Simulation summary

Formula; Symmetry; Case; measured; Method; Remark; Result
LiO2I; Cmcm; -; -; MACE-MPA-0+D3(BJ) (machine-learned potential); -; lowest zone-center optical phonon frequency (negative if imaginary) 57.77 1/cm
Rh4CuAl3; R-3m; +0.5% uniaxial strain along [1-100]; -; r2SCAN meta-GGA; -; calculated Eg 0.00 eV
YGaCl6; Fm-3m; -; -; HSE06 hybrid DFT; -; calculated Eg 3.71 eV
Hf2MnRh; P4/mmm; -; -; RPA@r2SCAN; -; formation energy -0.60 eV per atom
YSc2InN; P4/mmm; -; -; r2SCAN meta-GGA; -; calculated Eg 0.00 eV
Ru4IrCo; P3m1; -; -; r2SCAN meta-GGA; -; "density of states within about 0.2 eV of the Fermi energy 0.854 states/eV per atom; near-EF spin polarization 0.87 %; maximum local spin moment 1.831 Bohr magnetons"
RbKSnCl6; I-4; -; -; HSE06 hybrid DFT; -; "calculated Eg^dir 4.227 eV; Hill-averaged shear modulus GH 2.70 GPa; Hill Young's modulus EH 7.38 GPa; elastic stiffness c11 16.46 GPa; elastic stiffness c12 4.87 GPa; elastic stiffness c13 6.85 GPa"
sodium aluminum dioxide (NaAlO2); P6_3/mmc; on the lattice of AgAlO2; -; WC; -; electron band mass 0.37 m_e
CsInS2; R-3m; on the lattice of CsScS2; -; AK13; -; electron band mass 0.55 m_e
full-Heusler MnCo2Si; -; -; saturation moment per atom 1.25 μB (Heusler L2_1, low temperature magnetometry); DFT-LDA; doubtful: the smearing may have much effect on the result; total magnetic moment per atom 1.25 Bohr magnetons per atom
NbRh7; Fm-3m; -; -; MACE-MPA-0 (machine-learned potential); -; lowest zone-center optical phonon frequency (negative if imaginary) 95.30 1/cm
SnZnSe2; P63mc; -; -; r2SCAN+rVV10; -; hole effective mass (harmonic mean over directions) 0.387 m_e
HfNb2Pd15Si3; Cmmm; -0.8% uniaxial strain along [010]; -; r2SCAN meta-GGA; -; "a-axis length 5.599 Å; unit cell dimension b 16.68 Å; cell length c 6.894 Å; calculated density 10.55 g cm⁻³; average nearest-neighbor distance 2.540 Å; minimum distance from Si to its nearest neighbors 2.444 Å"
Ag3TiF7; R3m; -; -; HSE06 hybrid DFT; -; calculated Eg 3.35 eV
Cs3SO4H; P-43m; -; -; HSE06 hybrid DFT; -; calculated Eg 3.82 eV
Pt3MoSe6Te2; Pmm2; on the lattice of W3MoSe6Te2; -; r2SCAN+D3(BJ); -; calculated Eg 0.00 eV
Ge10Sn3SiC2; Cm; +3.6% uniaxial strain along [010]; -; DFT (PBEsol); -; "density of states within about 0.4 eV of the Fermi energy 0.217 states/eV per atom; energy difference ΔE with respect to the unstrained lattice 7.599 meV atom⁻¹; axial stress under uniaxial loading (tensile positive) 3.124 GPa"
RbNaBa2P2; P-4m2; -; -; DFT (PBEsol); -; lowest zone-center optical phonon frequency (negative if imaginary) 51.45 1/cm
Ge4SSeTe2; R3m; R3m order with 10% unlike pairs; -; r2SCAN meta-GGA; -; volume 25.0 Å³/atom
Hf2Al; I4/mmm; -; -; HSE06 hybrid DFT; -; "density of states within about 0.2 eV of the Fermi energy 0.312 states/eV per atom; average band velocity magnitude at EF 7.286 10⁵ m/s"
V3W2; R-3m; -; -; RPA@r2SCAN; -; formation energy -0.05 eV per atom
BeAg2SiTe3S; P1; -; -; DFT-LDA; -; electron band mass 0.29 m_e
CdI2-type hafnium(IV) telluride; -; -1.6% uniaxial strain along [11-20]; -; rev-vdW-DF2; -; volume 29.5 Å³/atom
Ta3Ru3GeSi2; P-62m; on the lattice of Hf3Ru3GeSi2; -; r2SCAN meta-GGA; -; density of states within about 0.2 eV of the Fermi energy 0.952 states/eV per atom